Calculations on aluminum diboride (AlB2) in P6/mmm (+1% uniaxial strain along [0001]) with HSE06 yield a computed bandgap of 0.00 eV.
Calculations on CaAgAs in F-43m with HSE06 (remark: doubtful: the gap is so narrow that the bands may be crossed or inverted) yield a computed bandgap of 0.10 eV.
Calculations on Mg2Rh in C2/m with HSE06 yield a computed bandgap of 0.00 eV.
With HSE06, we obtain for CdGeTeO6 in P312 a computed bandgap of 3.87 eV.
Calculations on bismuth scandate (BiScO3) in R-3 with DD-r²SCANH yield a computed bandgap of 3.88 eV.
Calculations on HfZrO4 in Pc (+1% biaxial strain in the (001) plane) with DSH+SOC yield a computed bandgap of 6.51 eV.
With LDA, we obtain for AgHfPO5 in C2/c a computed bandgap of 2.80 eV.
With HSE06, we obtain for BaSrMg2SiGe in Imm2 a computed bandgap of 0.00 eV.
With HSE06, we obtain for Ta3AuZn2 in P4/mmm a computed bandgap of 0.00 eV.
Measurements on unstrained MnCo2Ge (L21 Heusler, Fm-3m) find a band gap of 0 eV (metallic, no gap). With HSE06, we obtain for MnCo2Ge in Fm-3m (-0.8% uniaxial strain along [111]) a computed bandgap of 0.00 eV.
Calculations on Sr3BN3 in P4/mmm (on the lattice of Ca3BN3) with PBEsol yield a computed bandgap of 0.30 eV.
With vdW-DF, we obtain for Sr2AuAs in Fm-3m (on the lattice of Ca2AuAs) a computed bandgap of 0.47 eV.
With DD-RSH-CAM, we obtain for GaSeI in C2/m a computed bandgap of 2.41 eV.
As measured, Cu3AsSe4 (I-42m) at ambient pressure has a band gap of 0.88 eV (298 K). With HSE06, we obtain for Cu3AsSe4 in P-43m (at 1 GPa) a computed bandgap of 0.00 eV.
Calculations on CsSnTlCl6 in P312 with HSE06 yield a computed bandgap of 2.33 eV.
With HSE06, we obtain for Mn4CP in I422 (remark: doubtful: it relaxed to a cell whose proportions differ from the given one's by over 8%) a computed bandgap of 0.00 eV.
Calculations on LaAl2In3Te6 in Cm with r2SCAN yield a computed bandgap of 0.00 eV.
Calculations on Ga2PSb in R3m (+2.4% biaxial strain in the (0001) plane) with HSE06 yield a computed bandgap of 0.19 eV.
Calculations on NaNbO2 in R3m with PBEsol+DMFT yield a computed bandgap of 1.85 eV.
With HSE06, we obtain for Mg4ZnS2Se3 in Imm2 (-1.5% biaxial strain in the (001) plane) a computed bandgap of 3.60 eV.
With MS-PBEl, we obtain for BaMgAl3 in I-4m2 (-1% uniaxial strain along [100]) a computed bandgap of 0.00 eV.
Calculations on SrZn2F6 in P-31m with GW (G₀W₀@r²SCAN) yield a computed bandgap of 8.76 eV.
Calculations on WMoRu2 in I4/mmm with PBEsol yield a computed bandgap of 0.00 eV.
When Zr2Co (I4/mcm) is measured, the band gap is 0 eV (a metal, no gap). With WC, we obtain for Zr2Co in I4/mcm a computed bandgap of 0.00 eV.